First-principles data

K₂ZnH₄ (space group I4/mmm) / PBEsol / calculated band gap 1.18 eV
CaZnO₂ (space group Pmmn) / PBEsol / lowest optical phonon at the zone centre (negative if imaginary) -128.4 cm⁻¹
FeMoB₂ (space group Amm2) / r2SCAN+SOC / calculated band gap 0.00 eV
Mo₆Ni₇ (space group R3̄m), under uniaxial strain of +1% in the [11̄00] direction / PBEsol / volume 12.5 Å³ per atom
PbVF₆ (space group R3̄m) / LDA / density of states within about 0.2 eV of the Fermi level 0.887 states/eV per atom / spin polarisation near the Fermi level 100 % / largest spin moment on one atom 0.924 μB
Ni2AuSn (space group F-43m) / PBEsol / energy of formation 0.01 eV per atom
CuAl₃In₂Se₈ (space group P4̄) / PET-OMat-S (machine-learned potential) / elastic constant C44 25.66 GPa / Poisson's ratio (Hill average) 0.250 / longitudinal speed of sound in a polycrystal 3.612 km/s / transverse speed of sound in a polycrystal 2.086 km/s / elastic Debye temperature 231.6 K
ZnHgSe₂ (space group P4̄m2) / r2SCAN50 / calculated smallest direct gap 3.325 eV
Cd₂MnPN₄ (space group Amm2), cell parameters taken from Zn₂MnPN₄ / PBEsol+DMFT / largest lasting moment of a d shell in the paramagnet 3.754 μB / largest instantaneous moment of a d shell 3.876 μB
Sr₃PbH₂ (space group Cmcm) / HSE06 / calculated smallest direct gap 0.503 eV
NaRuO₃ (space group R3̄m) / r2SCAN / density 4.517 g/cm³ / mean distance to the nearest neighbour 2.038 Å / lattice constant a 5.314 Å / lattice constant c 15.52 Å / mean distance from the Na site to its 9 nearest neighbours 2.682 Å
Mo₄Rh₈Co₃Ni (space group Cm), (010)-plane biaxial strain: +2%, cell clamped out of plane / PBEsol / density of states within about 0.4 eV of the Fermi level 0.866 states/eV per atom / spin polarisation near the Fermi level -4.64 % / largest spin moment on one atom 0.862 μB / energy relative to the unstrained cell 20.26 meV/atom / mean in-plane stress, positive in tension 11.80 GPa
BaLa₂FeO₆ (space group R3̄) / HSE03 / net moment 0.20 μB per atom
CrB₂ (space group R3̄m), biaxial ε∥ = -1.2%, (101̄0) plane / SevenNet-0 (machine-learned potential) / energy relative to the unstrained cell 2.663 meV/atom / mean in-plane stress, positive in tension -4.634 GPa
NpTe₂ (space group P4/nmm) / PBEsol / calculated band gap 0.00 eV
Sn3Se4 (space group C2/m) / TM / density of states within about 0.2 eV of the Fermi level 0.402 states/eV per atom
Co4Pd3Ni3 (space group P3m1), -2% uniaxial strain along [11-20] / HSE06 / calculated band gap 0.00 eV
InSbS₂ (space group R3m), biaxial ε∥ = +0.75%, (0001) plane / r2SCAN+rVV10 / hole mass (harmonic mean over directions) 0.435 m_e / energy relative to the unstrained cell 0.669 meV/atom / mean in-plane stress, positive in tension 0.546 GPa
V₂W₂Mo₃ (space group C2/m), (001)-plane biaxial strain: -2.25%, cell clamped out of plane / r2SCAN / calculated band gap 0.00 eV
Pd3Au2Ga2 (space group C2/m) / vdW-DF2 / density of states within about 0.2 eV of the Fermi level 0.376 states/eV per atom
ScPd₈ (space group I4/mmm) / PBEsol / energy of formation -0.41 eV per atom
PuNi₃ (space group Pm3̄m) / HSE12s / volume 14.1 Å³ per atom [experiment: PuNi3 (R-3m): volume 14.64 Å³/atom (diffraction)]
Mg₃In₂Ge₃ (space group Immm) / PBEsol / volume 20.7 Å³ per atom
TiPt₂Al (space group P4/mmm), (001)-plane biaxial strain: -3%, cell clamped out of plane / EAM (force field) (remark: doubtful: it relaxed to a cell whose proportions differ from the given one's by over 8%; without LO-TO splitting) / top optical phonon 306 cm⁻¹